DFT results

PBE+U gives Ba2NiAlF9 (space group P21) a largest spin moment on one atom of 1.830 μB. PBE gives AlScInN3 (space group P3m1) an elastic constant C13 of 87.54 GPa, an elastic constant C33 of 416.8 GPa, an elastic constant C44 of 101.7 GPa, a Poisson's ratio (Hill average) of 0.256, a longitudinal speed of sound in a polycrystal of 7.812 km/s and a transverse speed of sound in a polycrystal of 4.475 km/s. PBEsol gives Fe3Se4 (triiron tetraselenide) (space group C2/m) (biaxial ε_∥ = +1.6%, (010) plane) a density of states within about 0.2 eV of the Fermi level of 0.860 states/eV per atom, a spin polarisation near the Fermi level of -38.42 % and a largest spin moment on one atom of 1.646 μB. When unstrained Fe3Se4 (monoclinic Cr3S4 type, C2/m) is measured, the ordered moment is 2.89 μB (powder, for Fe, 4.2 K, neutron diffraction). WC predicts that Ti3AlC2 (titanium aluminum carbide 312) (space group P63/mmc) (+3% axial strain in the [0001] direction) has a volume of 12.8 Å³ per atom. PBEsol predicts that quartz-type gallium arsenate (-1.6% axial strain in the [11-20] direction) has a volume of 13.7 Å³ per atom. When unstrained GaAsO4 (P3121) is measured, the volume is 13.61 Å³/atom (173 K, diffraction). PBE gives ScBi2RuO6 (space group R3) a volume of 13.4 Å³ per atom. PBE gives TaNbMo2 (space group P2/m) (remark: doubtful: it includes the strain energy of another functional's geometry) a formation energy of -0.08 eV per atom. rev-vdW-DF2 gives InB7N8 (space group Amm2) a longest distance from N to its first shell of neighbours of 1.569 Å. PBE predicts that CoPt2Ni (space group Cmmm) (biaxial ε_∥ = -0.75%, (100) plane) (remark: not the ground state) has a density of states within about 0.4 eV of the Fermi level of 1.496 states/eV per atom and a largest spin moment on one atom of 1.842 μB. SevenNet-0 (machine-learned potential) gives BaHfFe2Si2 (space group P4mm) a shear modulus (Hill average) of 32.94 GPa, a Young's modulus (Hill average) of 83.04 GPa, an elastic constant C11 of 119.0 GPa, an elastic constant C12 of 43.27 GPa, an elastic constant C13 of 37.36 GPa and an elastic constant C33 of 67.98 GPa. HSE06@PBE gives a sheet of BiSb3Se4Te2 a calculated smallest direct gap of 1.588 eV. PBEsol predicts that WO3 (tungsten trioxide) (space group Pm-3m) (remark: doubtful: it includes the strain energy of another functional's geometry) has a formation energy of -2.16 eV per atom. In the lab, it shows a formation enthalpy of -843 kJ/mol, or -2.18 eV/atom (ReO3 type). PBEsol gives Ti3SiO8 (space group C2/m) a lattice constant a of 8.937 Å, a lattice constant b of 5.782 Å, a lattice constant c of 4.507 Å, a density of 4.274 g/cm³, a mean distance to the nearest neighbour of 1.851 Å and a β of the conventional cell of 90.15 °. SevenNet-0 (machine-learned potential) gives SiO2 (space group P42/mnm) (on the lattice of GeO2) a shear modulus (Hill average) of 91.24 GPa, a Young's modulus (Hill average) of 202.7 GPa, an elastic constant C11 of 170.4 GPa, an elastic constant C12 of -34.62 GPa, an elastic constant C13 of 102.4 GPa and an elastic constant C33 of 327.3 GPa. As measured, unstrained SiO2 (amorphous, vitreous) has a shear modulus of 31 GPa (298 K) and a Young's modulus of 73 GPa (298 K). revTPSS gives CdZnTe2 (space group P-4m2) (-3% (001) biaxial strain, out-of-plane dimension fixed) a hole mass (harmonic mean over directions) of 0.201 m_e, an energy relative to the unstrained cell of 23.18 meV/atom and a mean in-plane stress, positive in tension of -3.185 GPa. PET-OMat-S (machine-learned potential) gives Hf2TiVO8 (space group Pm) (biaxial ε_∥ = +1.5%, (010) plane) a volume of 19.1 Å³ per atom. GFN1-xTB (tight binding) predicts that W3ReS8 (space group Pmm2) (-2.4% uniaxial strain along [001]) (remark: doubtful: it relaxed to a cell whose proportions differ from the given one's by over 8%) has a volume of 16.9 Å³ per atom. RPBE gives an isolated sheet of Cd3ZnCl8 an ionization energy of 7.67 eV. vdW-DF-cx predicts that ZrS2 (zirconium disulfide) (space group Fm-3m) (remark: doubtful) has a density of states within about 0.2 eV of the Fermi level of 0.184 states/eV per atom. PET-OMat-S (machine-learned potential) predicts that TiVGe4 (space group F222) (+3% axial strain in the [010] direction) has a volume of 15.8 Å³ per atom. rigid-ion Morse (force field) predicts that SrCaZrTiO6 (space group P-42c) (+1% axial strain in the [001] direction) has a volume of 12.8 Å³ per atom. LDA predicts that Pb2Si2CGe3 (space group Cmm2) has a density of 6.639 g/cm³, a mean distance to the nearest neighbour of 2.251 Å, a lattice constant a of 7.950 Å, a lattice constant b of 15.72 Å and a lattice constant c of 5.606 Å. PET-OMAD-S (machine-learned potential) predicts that an isolated sheet of InSbSTe2 has a lowest optical phonon at the zone centre (negative if imaginary) of 22.63 cm⁻¹. PBEsol predicts that SrMgSe2 (space group R-3m) has a lowest optical phonon at the zone centre (negative if imaginary) of 115.8 cm⁻¹, a mean electronic relative permittivity of 6.153, a long-wavelength refractive index (mean over directions) of 2.480 and a birefringence (extraordinary less ordinary index) of 0.026.